* Zn₄CdMgO₆ (P3m1, No. 156), neutral Mg-on-Zn antisite defect (Mg_{Zn}) (site 4 of 4), 36-atom cell, from the pure elements: r2SCAN formation energy -2.54 eV
* MgLi₁₁ (P6̄m2, No. 187), neutral Mg vacancy (V_{Mg}), 48-atom cell: PW91 density of states within about 0.4 eV of the Fermi level 0.462 states/eV per atom
* Sn₂CuCo (P3̄m1, No. 164): PBEsol lattice constant a 3.974 Å, lattice constant c 5.043 Å, density 8.666 g/cm³, mean distance to the nearest neighbour 2.545 Å, shortest distance between two atoms 2.522 Å
* TiTa₃C₄ (Pm3̄m, No. 221): PBE density of states within about 0.4 eV of the Fermi level 0.310 states/eV per atom
* In2Sb6Se6Te5S, sheet: HSEsol (remark: doubtful: it includes the strain energy of another functional's geometry) energy of mixing from InSb3Se3Te3 and InSb3Se3S3 as such sheets 14.73 meV/atom
* SnCSi₂₂ (P1, No. 1): r2SCAN density 2.650 g/cm³, mean distance to the nearest neighbour 2.261 Å, lattice constant a 6.594 Å, lattice constant b 8.520 Å, lattice constant c 9.334 Å, mean distance from Sn to its 4 nearest neighbours 2.537 Å
* BiMgK (P4/nmm, No. 129), (100) facet, 12.2 Å film: PBEsol calculated smallest direct gap 0.411 eV [experiment: bulk BiMgK (P4/nmm): band gap = 0.02 eV (single crystal, 5.2 K, scanning tunnelling spectroscopy)]
* SnTiSr₂O₆ (P4/mmm, No. 123): LDA (remark: doubtful: it includes the strain energy of another functional's geometry) formation energy -3.07 eV per atom
* TiMgN₂ (Pnma, No. 62), (001) facet, 7.1 Å film: PBE calculated smallest direct gap 1.692 eV
* FeCrBr₆ (R3, No. 146), two-dimensional (2D) nanosheet, 1 layer: rev-vdW-DF2 (remark: not the ground state) largest spin moment on one atom 3.743 μB
* ZrCuSiAs (P4/nmm), Hf substituting for Zr, 1 in 8: PBEsol density of states within about 0.4 eV of the Fermi level 0.190 states/eV per atom
* InAs, (110) facet, 8.6 Å film: PBE surface energy 0.47 J/m² [experiment: surface energy = 0.43 J/m² (single crystal, (110) face, indentation)]